First-principles data

| Formula | Space group | Case | Theory | Calculated band gap Eg [eV] | observed |
|---|---|---|---|---|---|
| indium nitride | - | -4.5% biaxial strain in the (10-10) plane, other dimensions held | mTASK | 0.66 | unstrained InN (P63mc): band gap = 0.7 eV (approximate) |
| YSc2GaN | P4/mmm | - | PBEsol | 0.00 | - |
| CuGaCl4 | I-4 | +1% biaxial strain in the (001) plane | r2SCAN | 2.42 | - |
| Ba2HfS4 | I4/mmm | -1.5% biaxial strain in the (001) plane | HSE06 | 1.44 | - |
| CdGePSb | I212121 | - | LC-ωPBE | 4.70 | - |
| lanthanum lutetium oxide | R-3 | - | LAK | 4.40 | LaLuO3 (Pnma): optical gap = 5.6 eV (at an unstated temperature, on a single crystal) |
| Nb3Se2Te4 | P3m1 | at 4 GPa | rev-vdW-DF2 | 0.00 | - |
| HfSi3O8 | C2/m | - | HLE17 | 3.97 | - |
| B2NP | P3m1 | at 8 GPa | HSE06 | 0.82 | - |
| GeSi3 | P-4m2 | +0.75% biaxial strain in the (001) plane | rSCAN | 0.58 | - |
| sodium manganese trichloride | R-3 | - | LDA | 1.99 | - |
| Sn3Ge3Si2 | P3m1 | - | PBEsol | 0.00 | - |
| CsIF | I4/mmm | - | DD-r2SCANH | 4.44 | - |
| Pt3Cu2 | R-3m | at 16 GPa | HSEsol | 0.00 | - |
| ScPdPtSn | F-43m | - | LDA | 0.00 | - |
| tungsten diarsenide | C2/m | +1% biaxial strain in the (001) plane, other dimensions held | r2SCAN | 0.00 | - |
| SrSnV2O8 | P-3m1 | - | HSE06 | 4.83 | - |
| TlMgScCl6 | P312 | - | r2SCAN | 3.82 | - |
| HfTiVN3 | Imm2 | - | PBEsol+DMFT | 0.00 | - |
| CdMg3Se4 | Pmm2 | - | r2SCAN | 2.52 | - |
| Ag4HF3 | Pm-3m | - | LDA | 0.59 | - |
| Sc2MoAl5 | I4mm | on the lattice of Sc2MoGa5 | r2SCAN+rVV10 | 0.00 | - |
| STO | R3c | - | HSE06 | 3.57 | SrTiO3 (Pm-3m): band gap = 3.2 eV (powder, photoelectrochemical photocurrent spectrum) |
| iron(III) tantalate | I-4m2 | -3.6% biaxial strain in the (001) plane | r2SCAN | 1.84 | - |